Calculated properties

NiPt4Te8 [P3m1, #156]; r²SCAN+rVV10; mean atomic volume: 23.6 A^3/atom
CaSn2S3 [P-3m1, #164]; r²SCAN+rVV10; mean atomic volume: 24.1 A^3/atom
ZnIn2S4 [I-4, #82]; r²SCAN+rVV10; mean atomic volume: 23.6 A^3/atom [experiment: ZnIn2S4 (R3m): volume 22.90 Å³/atom (diffraction)]
Ba3(O2)4 [Pmmm, #47]; r2SCAN; mean atomic volume: 16.9 A^3/atom